Calculated properties

[DFT (r2SCAN)] HfTi₂Co₂Li₃ (Ama2): atomic volume = 15 Å³/atom
[SevenNet-0 (machine-learned potential)] AlIrCo₄ (F4̄3m): atomic volume = 12 Å³/atom
[DFT-PBEsol] In₅PAs₂Sb₂ (Imm2): atomic volume = 30 Å³/atom
[PET-OMAD-S (machine-learned potential)] Ta₂S₅ (C2/c): atomic volume = 20 Å³/atom
[DFT (r2SCAN)] Ba2SrReO6 (I4/m): atomic volume = 16 Å³/atom
[SevenNet-l3i5 (machine-learned potential)] Sr2TiSnO6 (Fm-3m): atomic volume = 13 Å³/atom
[DFT (r2SCAN)] Ta2V2GaGe (C2/m): atomic volume = 15 Å³/atom
[Stillinger-Weber (force field)] CdHg₂SSe₂ (Cmc2₁): atomic volume = 27 Å³/atom
[hybrid DFT (HSE06)] MnFe5GeGa (Amm2) (remark: doubtful): atomic volume = 14 Å³/atom
[WC] tetragonal KN3 (I4/mcm): atomic volume = 16 Å³/atom; vs experimental value: volume 16.62 Å³/atom (diffraction)
[r2SCAN+SOC] IrRh₂Zn (I4̄m2): atomic volume = 14 Å³/atom
[DFT (r2SCAN)] La3Li3Bi4 (I-43d): atomic volume = 27 Å³/atom